Experimentally, NbN (hexagonal epsilon-NbN, P63/mmc) has a shear modulus of 200.5 GPa (ceramic, 300 K, ultrasonic interferometry). Experimentally, NbN (hexagonal) has a Young's modulus of 480 GPa. Within r2SCAN, delta′-NbN (space group P6_3/mmc, No. 194) is found to have a density of states within about 0.2 eV of the Fermi level of 0.174 states/eV per atom, a shear modulus (Hill average) of 213.4 GPa, a Young's modulus (Hill average) of 527.8 GPa, an elastic constant C11 of 618.2 GPa, an elastic constant C12 of 222.7 GPa and an elastic constant C13 of 162.9 GPa.
WGeSi (space group I4mm, No. 107) was studied in PBE, where its lattice constant a equals 3.284 Å, its lattice constant c equals 8.075 Å, its density equals 10.85 g/cm³ and its mean distance to the nearest neighbour equals 2.646 Å.
Within PBE, Cs2CdHgCl6 (space group Fm-3m, No. 225) (remark: doubtful) is found to have a hole mass (harmonic mean over directions) of 0.590 m_e.
Within r2SCAN, Fe2CoNi5 (space group Pmmm) (remark: doubtful: it includes the strain energy of another functional's geometry) is found to have an energy of formation of -0.1 eV/atom.
Within HSEsol, cubic RbMnF3 is found to have a largest spin moment on one atom of 4.610 μB.
Cs2ClBr (space group Fm-3m) was studied in r2SCAN, where its bulk modulus equals 17 GPa.
Within r2SCAN+rVV10, h-BN (space group P63/mmc) (+3% uniaxial strain along [0001]) is found to have an energy relative to the unstrained cell of 0.231 meV/atom and a uniaxial stress, positive in tension of 0.997 GPa.
Within PBE, VHI (space group P6_3/mmc, No. 194) is found to have a calculated band gap of 0.0 eV.
Experiment gives unstrained SnS2 (P-3m1) a static permittivity of 17.8 (in the basal plane). 2H-SnS2 (space group P-3m1) (-2% uniaxial strain along [11-20]) was studied in PBE+D3(BJ), where its static permittivity equals 15.
Within PBEsol, In5BN4P2 (space group P3m1, No. 156) is found to have a calculated band gap of 0.0 eV.
Within PBE, BiGaO3 (space group R-3c, No. 167) is found to have a hole mass (harmonic mean over directions) of 1.081 m_e.
Within revTPSS, HfTaCSi (space group R3m) is found to have an energy of formation of -0.6 eV/atom.
Within PBEsol, a sheet of SnSb2Te4 is found to have an electron affinity of 4.3 eV.
24R-SiC (space group R3m, No. 160) ((0001) biaxial strain, ε = +3.6%) was studied in Tersoff (force field), where its energy relative to the unstrained cell equals 43.62 meV/atom and its mean in-plane stress, positive in tension equals 18.59 GPa.
Experiment gives HfO2 (phase not stated) a band gap of 5.6 eV. Within PBE0@PBE, cubic HfO2 (space group Fm-3m, No. 225) is found to have a calculated band gap of 6.4 eV.
Hf2GeO6 (space group P-3m1, No. 164) was studied in PBE, where its energy of formation equals -2.6 eV/atom.
Ca2FeSi3 (space group P6/mmm, No. 191) was studied in PBE, where its lattice constant a equals 9.261 Å and its lattice constant c equals 4.206 Å.
Within LDA, Si2CO6 (space group C2, No. 5) (uniaxial strain ε = -2.4% along [010]) is found to have a lattice constant a of 7.496 Å, a lattice constant b of 4.687 Å, a lattice constant c of 5.089 Å, a density of 3.050 g/cm³, a mean distance to the nearest neighbour of 1.478 Å and a shortest distance from Si to its first shell of neighbours of 1.602 Å.
Within PBEsol, HfSi3O8 (space group P2/m, No. 10) (cell parameters taken from GeSi3O8) is found to have a mean electron mass of 0.82 m_e.
In3BN4 (space group P3m1) was studied in SevenNet-0 (machine-learned potential), where its volume equals 14 Å³/atom.
A two-dimensional crystal of GeSb2S4 (isotropic in-plane strain of +0.5%) was studied in r2SCAN (remark: doubtful), where its electron affinity equals 4.9 eV.
Within PBEsol, Mg5CdO6 (space group Cmmm, No. 65) (P = 5 GPa) is found to have a hole mass (harmonic mean over directions) of 0.623 m_e.
Within LDA, Re2SeTe3 (space group P3m1, No. 156) is found to have a net moment of 0.0 μB/atom.
CrCS (space group Pmn21) (+0.8% biaxial strain in the (001) plane) was studied in PBEsol, where its lattice constant a equals 2.913 Å, its lattice constant b equals 5.265 Å, its lattice constant c equals 4.254 Å, its density equals 4.891 g/cm³, its mean distance to the nearest neighbour equals 1.803 Å and its shortest distance from S to its first shell of neighbours equals 1.719 Å.
Within PBE, BTaSi2 (space group R3m, No. 160) (P = 8 GPa) is found to have a volume of 13 Å³/atom.
GeSiCSn (space group Cm, No. 8) (P = 20 GPa) was studied in r2SCAN, where its volume equals 15 Å³/atom.
WMoO6 (space group Fm-3m, No. 225) was studied in PBEsol, where its lattice constant a equals 7.586 Å, its density equals 5.718 g/cm³, its mean distance to the nearest neighbour equals 1.893 Å, its shortest distance from O to its first shell of neighbours equals 1.892 Å and its longest distance from O to its first shell of neighbours equals 1.901 Å.
Within PET-OMat-S (machine-learned potential), BAl2As2Sb (space group P3m1, No. 156) (remark: without LO-TO splitting) is found to have a top optical phonon of 552 cm-1.
Within PBE, HfTiO4 (space group Pc, No. 7) (uniaxial strain ε = +1.2% along [010]) is found to have a mean transverse strain of -0.396 %.
Experiment gives Se (P3221) a volume of 27.10 Å³/atom (diffraction). Within MACE-MPA-0+D3(BJ) (machine-learned potential), trigonal Se (space group P3221) (remark: doubtful: it relaxed to a cell whose proportions differ from the given one's by over 8%) is found to have a volume of 29 Å³/atom.
Within MACE-MPA-0 (machine-learned potential), NbW3Si8 (space group Cmmm, No. 65) is found to have an energy of formation of -0.4 eV/atom.
Ti4VCN4 (space group Immm, No. 71) ((001) biaxial strain, ε = -0.5%) was studied in PBE, where its density of states within about 0.2 eV of the Fermi level equals 0.464 states/eV per atom.